First-principles data

Compound; Space group; Case; Method; Remark; Highest Γ-point phonon frequency [1/cm]; measured
WNi6Zn; P4/mmm; (001) biaxial strain, ε_∥ = +2%, ε_⊥ = 0; HSE06; without LO-TO splitting; 263; -
CuInSTe; I212121; -; r2SCAN; without LO-TO splitting; 274; -
Zr3InC; Pm-3m; -; PET-MAD-S 1.6 (machine-learned potential); without LO-TO splitting; 548; -
CaRhN; P42/mmc; -; HSE06; without LO-TO splitting; 873; -
Cu10SnGe; C2/m; at 6 GPa; r2SCAN; without LO-TO splitting; 261; -
Li2H4O2BrI; Pmm2; [001] axis strained uniaxially by +0.5%; r2SCAN; without LO-TO splitting; 3601; -
Pt3Ru3GeSi2; P-62m; -; PET-OMAD-S (machine-learned potential); without LO-TO splitting; 441; -
Co2PtNiAlSi; I212121; -; r2SCAN; without LO-TO splitting; 431; -
MnFe5P; P4/mmm; -; PET-OMat-S (machine-learned potential); without LO-TO splitting; 395; -
ZrW2S6; C2/m; -; r2SCAN+D3(BJ); without LO-TO splitting; 431; -
AgCuIn2Te4; I-42m; -; LDA; without LO-TO splitting; 197; -
MgIn2P2; R-3m; -; PBEsol; without LO-TO splitting; 277; -
bismuth oxyselenide (Bi2O2Se); I4/mmm; biaxially strained by +1% in the (100) plane; PET-OMat-S (machine-learned potential); without LO-TO splitting; 410; -
wurtzite ZnO; P63mc; -1% biaxial strain in the (10-10) plane; PBEsol+U; without LO-TO splitting; 561; unstrained ZnO (P63mc): highest zone-centre phonon 551.7 cm⁻¹ (single crystal, 10 K, inelastic neutron scattering)
VRu2Zn; Fm-3m; at a pressure of 10 GPa; PBEsol; without LO-TO splitting; 256; -
L12 tantalum trialuminide; -; -; HISS+SOC; without LO-TO splitting; 346; -
TaWCo4; Cmmm; at the lattice parameters of TaWMo4; PET-OMat-S (machine-learned potential); without LO-TO splitting; 179; -
L12 titanium trialuminide; -; biaxially strained by +1% in the (001) plane; r2SCAN; without LO-TO splitting; 355; -
V8Pd; I4/mmm; -; r2SCAN; without LO-TO splitting; 332; -
NaLi3Be2S4; Cm; at 2 GPa; r2SCAN; without LO-TO splitting; 616; -
GaMoO4F; P4/nmm; at a pressure of 8 GPa; HSE06; without LO-TO splitting; 1064; -
Sc3InO; Pm-3m; -; r2SCAN; without LO-TO splitting; 455; -
calcium tellurate (CaTeO4); P2/c; -; r2SCAN+D3(BJ)-ATM; without LO-TO splitting; 812; -
Zr2V3Cr; R-3m; -; MACE-MPA-0 (machine-learned potential); "doubtful: it relaxed to a cell whose proportions differ from the given one's by over 8%; without LO-TO splitting"; 186; -